Calculated properties

With PBEsol, we obtain for hafnium germanate (Cmmm) a static dielectric constant ε<sub>0</sub> of 20.4. Calculations on wurtzite aluminum arsenide with PBEsol yield a formation energy of -0.43 eV per atom. As measured, AlAs (F-43m) has a formation enthalpy of -120 kJ/mol (298 K, thermochemical tables).